DFT results

1. monoclinic CsK2TlCl4 (P2/m), under biaxial strain of +0.8% in the (001) plane: HISS volume 35 Å³/atom
2. tetragonal Pd3Au (I4/mmm), under biaxial strain of -2.25% in the (100) plane: DFT (PBEsol) density of states within about 0.2 eV of the Fermi level 1.498 states/eV per atom, mean Fermi velocity 2.505 10⁵ m/s, energy relative to the unstrained cell 7.054 meV/atom, mean in-plane stress, positive in tension -3.660 GPa
3. orthorhombic In4P3Sb (Pmm2): DFT (PBEsol) elastic Debye temperature 258.3 K
4. rhombohedral HgZnSeTe (R3m): B3LYP+SOC computed band gap 0.4 eV
5. Ru2Al3 (I4/mmm): PET-MAD-S 1.6 (machine-learned potential) volume 14 Å³/atom
6. tetragonal Ca4AuGa (P4/mmm): WC formation energy -0.5 eV/atom
7. YMnRuGe2 (F222): r2SCAN meta-GGA density of states within about 0.4 eV of the Fermi level 0.375 states/eV per atom, spin polarisation near the Fermi level 8.39 %, largest spin moment on one atom 3.362 μB
8. hexagonal NbGe (P6_3/mmc): TM volume 18 Å³/atom
9. orthorhombic ZnAsP (I2_12_12_1): vdW-DF3-opt2 mean electron effective mass 0.21 m_e
10. In2AlGaP3As (Cm): optB88-vdW (remark: doubtful: it includes the strain energy of another functional's geometry) energy of mixing from In2Ga2P3As and In2Al2P3As in the Cmm2 structure 1.047 meV/atom
11. orthorhombic PtGeSe (Pca2_1): PET-MAD-S 1.6 (machine-learned potential) mean lattice thermal conductivity at 300 K 15.18 W/(m K), mean lattice thermal conductivity at 300 K with a single isotope of each element 15.60 W/(m K)
12. CaAg2SiSe4 (I-42m): HSE06 hybrid DFT volume 24 Å³/atom
13. rhombohedral Pb2CdSn2S5 (R-3m), +1.5% (0001) biaxial strain, out-of-plane dimension fixed: DFT (PBEsol) lowest optical phonon at the zone centre (negative if imaginary) 32.28 cm⁻¹
14. cubic CoCu (Pm-3m): DFT (PBEsol) formation energy 0.3 eV/atom
15. orthorhombic TiNbSi4C6 (Pmm2): r2SCAN meta-GGA (remark: without LO-TO splitting) highest zone-center phonon frequency 868 cm-1
16. orthorhombic InGa3P2Sb2 (Amm2), in the InGa3P2As2 lattice: HSE06 hybrid DFT computed band gap 0.7 eV
17. rhombohedral Ca2Rh3Pd (R-3m): PET-OMat-S (machine-learned potential) (remark: without LO-TO splitting) highest zone-center phonon frequency 252 cm-1
18. AlB2-type NbB2 (P6/mmm), -0.8% biaxial strain in the (10-10) plane: DFT (PBEsol) computed band gap 0.0 eV; vs experiment: unstrained NbB2 (P6/mmm): band gap = 0 eV (a metal, no gap)
19. tetragonal FeCo3Ga4 (P4/mmm): r2SCAN meta-GGA (remark: doubtful: the cells may be in different spin or electronic states, so their differences needn't come from the stated change) lowest optical phonon at the zone centre (negative if imaginary) 87.12 cm⁻¹
20. La2Ir2Ag (Immm): TM computed band gap 0.0 eV
21. hexagonal WVRh6 (P-6m2): r2SCAN+SOC computed band gap 0.0 eV
22. W2Ru2CN (Imm2), on the lattice of Ti2Ru2CN: HSE06 hybrid DFT computed band gap 0.0 eV
23. trigonal MgGeN2 (P3m1): rMGGAC mean electron effective mass 0.19 m_e
24. tetragonal Pd2AgSn (P4/mmm), in the Au2AgSn lattice: WC computed band gap 0.0 eV